DFT results

B1 lead sulfide was studied in MACE-MPA-0 (machine-learned potential), where its compression modulus equals 50 GPa. In experiments on it, the bulk modulus is 52 GPa.
HfTi2NiSi4 (#6) was studied in PET-OMat-S (machine-learned potential), where its compression modulus equals 144 GPa.
Within DFT (PBE), a 2D sheet of HfSnSe2Te2 is found to have a DOS within ~0.2 eV of E_F of 0.266 states/eV per atom.
potassium tritelluride (K2Te3) (#62) (biaxial ε_∥ = +0.75%, (001) plane) was studied in DFT (PBE), where its volume per atom equals 39.7 Å3/atom. Measurements on unstrained K2Te3 (Pnma) find a volume of 38.32 Å³/atom (diffraction).
monoclinic Li2ZrO3 (C2/c) (+3% biaxial strain in the (001) plane) was studied in RPBE, where its effective mass of electrons equals 0.84 m_0.
A 2D sheet of CuMgAsBr was studied in DFT (PBE) (remark: doubtful), where its work function Φ equals 5.23 eV.
KSn2AsBr2 (#187) was studied in r2SCAN meta-GGA, where its compression modulus equals 30 GPa.
ordered Ta0.5Nb0.5C (#174) (biaxial ε_∥ = +2.4%, (0001) plane) was studied in DFT (PBEsol), where its DOS within ~0.4 eV of E_F equals 0.560 states/eV per atom, its strain energy E_s equals 14.26 meV per atom and its average in-plane stress (σ_xx + σ_yy)/2 (tensile > 0) equals 7.735 GPa.